Computed values

Crystal; Space group; Case; experiment; Functional; Remark; Result
YSc2N3; Immm; -; -; HSE06; -; calculated band-gap energy 0.97 eV
Pb2SeS; -; two-dimensional crystal; -; r2SCAN; -; EA 2.79 eV
In2Ge2O7; Fd-3m; neutral In-on-Ge antisite, 44-atom cell, from the pure elements; -; PBEsol; -; energy of formation 3.18 eV
TaB (0 0 1); Fm-3m; 18.4 Å thick layer; -; PBE; -; density of states N(E) averaged over approximately E_F ± 0.2 eV 0.186 states/eV per atom
PtTe; R-3m; -; -; rev-vdW-DF2; -; E_form -0.31 eV/atom
Ge3Si; R-3m; neutral germanium on the silicon site, 32-site supercell; -; PBE; -; "mean outward relaxation of the nearest neighbours around the defect 0.038 Å; largest displacement of a host atom 0.044 Å"
HfZrO4; Pc; -; -; r2SCAN; doubtful: it includes the strain energy of another functional's geometry; ΔE_mix vs. P21/c HfO2 and P21/c ZrO2 1.364 meV/atom
Li2RhPtGa4; R-3m; Pd substituting for Rh, under +2% of biaxial strain in the (0001) plane ({111} on the underlying cubic axes), 25% Pd; -; PBE; -; density of states N(E) averaged over approximately E_F ± 0.4 eV 0.304 states/eV per atom
In2SeS; Cm; sheet, 2 layers; -; PBE+D3(BJ); -; calculated band-gap energy 1.20 eV
In2TeSe; R3m; sheet, 1 layer; -; PBE+D3; doubtful; EA 4.26 eV
Pb5S4Se; C2/m; neutral vacancy on the lead sublattice (next to 5 S and 1 Se), relative to the pure elements, supercell of 30 atoms; -; PET-OMat-S (machine-learned potential); -; energy of formation 1.86 eV
AlCu (11-20); P-6m2; 5.5 Å thick layer; -; LDA; doubtful; density of states N(E) averaged over approximately E_F ± 0.2 eV 0.468 states/eV per atom
Pt4Se3S5; -; sheet; -; GFN1-xTB (tight binding); doubtful: the cell and its end members may not have kept one structure; enthalpy of mixing from the two-dimensional end members PtS2 and PtSe2 of the same structure type -10.70 meV/atom
GaSe; P-6m2; sheet, 1 layer; GaSe (P-6m2): ionisation energy = 5.4 eV (ultraviolet photoemission in ultrahigh vacuum); r²SCAN+rVV10; -; ionisation energy 6.15 eV
Sn6Ge3PbSi2; C2; -; -; PBEsol; -; density of states N(E) averaged over approximately E_F ± 0.4 eV 0.105 states/eV per atom
rutile (TiO2); -; (1 1 0) facet, 6.5 Å thick layer; -; PBEsol; -; "⟨d_NN⟩ 1.850 Å; slab thickness d between the centres of the outermost atoms 5.981 Å; shortest interatomic distance d_min 1.774 Å"